Calculated properties

* ZrFe2B2 (I4/mmm): DFT-r2SCAN formation energy from the elements -0.55 eV atom⁻¹
* Sr2Ir3AuSb4 (P-4m2): DFT-r2SCAN mean Bader charge on strontium atoms 1.44 e, mean Bader charge on iridium atoms -1.13 e, mean Bader charge on gold atoms -0.66 e, mean Bader charge on antimony atoms 0.30 e
* SrEu2SbI3 (P4/mmm): DFT-HSE06 calculated E_gap 1.08 eV
* AlAuAgSc (F4̄3m, #216): DFT-r2SCAN shear modulus of elasticity 31.4 GPa, E 86.4 GPa, Poisson's ratio (μ) 0.38, mass density 8.93 g/cm³, bulk modulus under hydrostatic loading 118 GPa, elastic anisotropy index Aᵁ 2.4
* AlMo₂B₂ (P4/mbm, #127): DFT-r2SCAN interband ε2 averaged over 800–2500 nm 11
* InAgTe₂ (Pna2₁, #33): r2SCAN+rVV10 shifted to the HSE06 gap RI at 589 nm (along a) 3.33, refractive index along the b axis at 589 nm 3.34, refractive index for 589 nm light polarised parallel to the c-axis 3.30; vs experiment: InAgTe2 (chalcopyrite, I-42d): refractive index = 3.4
* HgCuSBr (Pmma, #51): r2SCAN+rVV10 shifted to the HSE06 gap RI at 589 nm (along a) 3.08, refractive index along the b axis at 589 nm 2.49, refractive index for 589 nm light polarised parallel to the c-axis 2.66
* BiOF (Pnma, #62): DFT-r2SCAN mean atomic volume 14.9 A^3/atom; vs experiment: BiOF (P4/nmm): volume = 14.57 Å³/atom (diffraction)
* CaSiF₆·2H₂O (P2₁/c, #14): DFT-r2SCAN hull distance 0.0 meV/atom, cohesive energy (E_coh) 4.55 eV atom⁻¹, mass density 2.70 g/cm³
* PdFeSr₂O₆ (R3̄, #148): DFT-HSE06 calculated E_gap 0.00 eV
* Al₂Pd₈B (C2/m, #12): DFT-r2SCAN partial DOS of Pd 4d states at EF per eV and Pd atom 0.26, partial DOS of Al 3p states at EF per eV and Al atom 0.32, partial DOS of B 2p states at EF per eV and B atom 0.33
* PuBaS₃ (Pnma, #62): r2SCAN+rVV10 Ba-site Vzz -4.20 ×10²¹ V/m², (Vxx − Vyy)/Vzz at the Ba site 0.47, magnitude of the Ba quadrupole coupling constant 24.0 MHz, highest zero-field quadrupole resonance frequency of the Ba nuclei 12.4 MHz